Simulation summary

When MgPtO$_3$ [R3c] is calculated with HSE06 hybrid DFT, the atomic volume is 10.4 A^3/atom.

When SnSb$_2$S$_2$Te$_2$ [R3m] is calculated with DFT-LDA, the lowest zone-center optical phonon frequency (negative if imaginary) is 36.75 cm-1.

When Al$_2$BAs$_3$ [I$\bar{4}$m2] is calculated with r2SCAN meta-GGA (remark: without LO-TO splitting), the maximum zone-center phonon frequency (no LO-TO splitting) is 590 cm-1.

We ran r2SCAN meta-GGA on Cs$_2$PbCl$_2$At$_2$ [I4/mmm] (remark: without LO-TO splitting) and found that its maximum zone-center phonon frequency (no LO-TO splitting) is 114 cm-1.

We ran SevenNet-0 (machine-learned potential) on TaNiSi [C2/m] (remark: without LO-TO splitting) and found that its maximum zone-center phonon frequency (no LO-TO splitting) is 425 cm-1.

When Sc2NiAl [Pmm2] is calculated with PET-OMat-S (machine-learned potential), the formation energy from the elements is -0.43 eV per atom.

When NbS$_2$ [R$\bar{3}$m] (at 0.5 GPa) is calculated with r²SCAN+D3(BJ) (remark: without LO-TO splitting), the maximum zone-center phonon frequency (no LO-TO splitting) is 404 cm-1. When NbS2 (3-layer polytype, R3m) at ambient pressure is measured, the highest zone-centre phonon is 450 cm⁻¹ (Raman spectroscopy).

We ran PET-OMat-S (machine-learned potential) on Pb2CdSSe2 [P-3m1] and found that its formation energy from the elements is -0.53 eV per atom.

When YRhP [P$\bar{6}$2m] is calculated with PET-OMat-S (machine-learned potential), the atomic volume is 17.2 A^3/atom.

We ran PBEsol+DMFT on FeCo5 [P-62m] and found that its long-time d-shell moment in the paramagnet (maximum over sites) is 1.447 μ_B, its max. instantaneous d moment is 2.239 μ_B and its mass enhancement factor is 2.155.

When AuAsO$_2$ [P2$_1$/m] (under biaxial strain of +1.6% in the (001) plane) is calculated with DFT (PBEsol) (remark: without LO-TO splitting), the maximum zone-center phonon frequency (no LO-TO splitting) is 634 cm-1.

When InGaAl2Sb2As2 [No. 8] is calculated with HSE06 hybrid DFT (remark: without LO-TO splitting), the maximum zone-center phonon frequency (no LO-TO splitting) is 340 cm-1.

We ran DFT (PBEsol) on Ag2GeS2Se [Cmc21] (remark: doubtful: the gap is so narrow that the bands may be inverted) and found that its direction-averaged hole mass m$_h$ (harmonic mean) is 0.723 mₑ.

We ran r2SCAN meta-GGA on Au$_3$Hg$_2$ [I4/mmm] (remark: doubtful) and found that its density of states within about 0.2 eV of the Fermi energy is 0.308 states/eV per atom.

We ran DFT-LDA on defect chalcopyrite ZnAl$_2$Te$_4$ and found that its atomic volume is 29.2 A^3/atom.

When Sr2ZnTe2F2 [P-4m2] (+1.2% biaxial strain in the (100) plane) is calculated with r²SCAN+D3(BJ), the direction-averaged optical dielectric constant is 5.140 and the direction-averaged n(0) is 2.267.

When OsSi$_4$P$_4$ [P1] (uniaxially strained by +3% along [010], zero transverse strain) is calculated with HISS, the theoretical direct band gap is 2.958 eV.

We ran MACE-MPA-0 (machine-learned potential) on Ti$_4$ZrN$_4$ [I4/m] (under biaxial strain of -1.5% in the (001) plane) (remark: without LO-TO splitting) and found that its maximum zone-center phonon frequency (no LO-TO splitting) is 578 cm-1.

When ZrNb3C2N2 [P3m1] (on the lattice of TaNb3C2N2) is calculated with r2SCAN meta-GGA, the density of states within about 0.2 eV of the Fermi energy is 0.560 states/eV per atom.

We ran r2SCAN meta-GGA on La$_2$Al$_2$SeS$_3$ [Cm] and found that its conduction-band effective mass is 0.48 mₑ.

When Sc$_3$Sb$_2$Te [Immm] is calculated with r2SCAN meta-GGA, the lattice parameter a is 4.160 Å, the lattice parameter b is 5.878 Å, the cell length c is 12.50 Å, the D$_{calc}$ is 5.499 g/cm^3, the mean NN distance is 2.910 Å and the average nearest-neighbor distance around Sb (CN = 6) is 2.922 Å.

We ran HSE06 hybrid DFT on Au$_4$AgIn [C2/m] and found that its atomic volume is 18.2 A^3/atom.

When Cu2ZnGeTe4 [I-4] (+2% uniaxial strain along [100]) is calculated with DFT-LDA (remark: without LO-TO splitting), the maximum zone-center phonon frequency (no LO-TO splitting) is 212 cm-1.

When SnGe8Pb3 [Pmm2] (at 1.5 GPa) is calculated with DFT-LDA, the density of states within about 0.4 eV of the Fermi energy is 0.169 states/eV per atom.